DFT results

B3LYP run on Ga2AlN3 in No. 119, at 5 GPa finished: theoretical smallest direct gap = 4.395 eV [measured: Ga2AlN3 (alloy, P63mc): band gap 4.09 eV (film, photoluminescence peak)]
TM run on Nb3Ni in No. 223, on the lattice of Nb3Pt finished: density of states within about 0.2 eV of the Fermi level = 1.191 states/eV per atom, largest spin moment on one atom = 0.000 μB
PET-OMAD-S (machine-learned potential) run on TiZnIn2 in No. 123 finished: volume = 18.2 Å³ per atom
rVV10 run on TiVCSi in No. 164 finished: energy of formation = -0.62 eV per atom
PBEsol run on Cu2HgSiSe4 in I-42m, -4.5% biaxial strain in the (001) plane finished: volume = 21.3 Å³ per atom
LDA run on Y2LuF3Br6 in No. 12 (remark: doubtful: it includes the strain energy of another functional's geometry) finished: energy of mixing from YFBr2 and LuFBr2 in the Immm structure = -0.008 meV/atom
r2SCAN run on SrYAl4 in No. 216, -0.5% biaxial strain in the (110) plane finished: density = 3.666 g/cm³, mean distance to the nearest neighbour = 2.986 Å, shortest distance from Al to its first shell of neighbours = 2.820 Å, longest distance from Al to its first shell of neighbours = 2.860 Å, strain normal to the (110) plane = 0.271 %
PBEsol run on SrHgCu2As2 in No. 164 finished: lowest optical phonon at the zone centre (negative if imaginary) = 62.38 cm⁻¹
rMS-RPBEl run on BaCdOSe in P63mc, +0.75% biaxial strain in the (0001) plane finished: volume = 26.6 Å³ per atom
HSE06 run on Al2BP2As in No. 156, -1% biaxial strain in the (10-10) plane finished: theoretical smallest direct gap = 2.045 eV
LDA run on YGa4AlP6 in No. 156 finished: theoretical band gap = 0.97 eV
r2SCAN run on B5P2As2Sb in No. 44 finished: density = 4.716 g/cm³, mean distance to the nearest neighbour = 2.013 Å, lattice constant a = 3.378 Å, lattice constant b = 16.95 Å, lattice constant c = 4.768 Å, mean distance from the B site to its 4 nearest neighbours = 2.073 Å